Simulation summary

## Hf3Zr2S6Se4 (space group P3m1), pressurized to 2 GPa
PET-OMat-S+D3(BJ) (machine-learned potential) results
remark: without LO-TO splitting
ω_max(Γ): 347 cm⁻¹

## KMg4SbBi2 (space group P4/mmm)
PBEsol results
remark: without LO-TO splitting
ω_max(Γ): 264 cm⁻¹

## Tl2Pb2S3 (space group C2/m), +2% (001) biaxial strain, out-of-plane dimension fixed
rVV10 results
remark: without LO-TO splitting
ω_max(Γ): 231 cm⁻¹

## BiSeI (space group C2/m)
HSE06+D3(BJ) results
remark: without LO-TO splitting
ω_max(Γ): 193 cm⁻¹
lab value: BiSeI (Pnma): highest zone-centre phonon = 181 cm⁻¹ (film, Raman)

## VGe2 (space group I4/mmm)
r2SCAN results
remark: without LO-TO splitting
ω_max(Γ): 244 cm⁻¹

## MoPt2Ni2 (space group C2/m)
SevenNet-0 (machine-learned potential) results
remark: doubtful: it relaxed to a cell whose proportions differ from the given one's by over 8%; without LO-TO splitting
ω_max(Γ): 210 cm⁻¹

## Y2Se3 (space group C2/m), +3% biaxial strain in the (001) plane
PBEsol results
remark: without LO-TO splitting
ω_max(Γ): 212 cm⁻¹

## BaTl2Te4 (space group Cccm)
PET-OMat-S (machine-learned potential) results
remark: without LO-TO splitting
ω_max(Γ): 139 cm⁻¹

## Mg3SSe2 (space group Immm), -1% biaxial strain in the (001) plane
r2SCAN results
remark: without LO-TO splitting
ω_max(Γ): 263 cm⁻¹

## Na2Ga2TeSe3 (space group C2)
HISS results
remark: without LO-TO splitting
ω_max(Γ): 258 cm⁻¹

## AlSiTe (space group R-3m), +3% [1-100]/[0001] shear strain
r2SCAN+rVV10 results
remark: without LO-TO splitting
ω_max(Γ): 488 cm⁻¹

## MgHgZnSe3 (space group P3m1)
PBEsol results
remark: without LO-TO splitting
ω_max(Γ): 290 cm⁻¹

## Ti3Cu4Ge2 (space group P-62m)
MACE-MPA-0 (machine-learned potential) results
remark: without LO-TO splitting
ω_max(Γ): 251 cm⁻¹

## YSc4GaN6 (space group P-3m1)
PET-OMAD-S (machine-learned potential) results
remark: without LO-TO splitting
ω_max(Γ): 648 cm⁻¹

## TiRh2Sn (space group I4/mmm)
PBEsol results
remark: without LO-TO splitting
ω_max(Γ): 253 cm⁻¹

## Be2CdHgSe4 (space group I-4)
HSE06 results
remark: without LO-TO splitting
ω_max(Γ): 495 cm⁻¹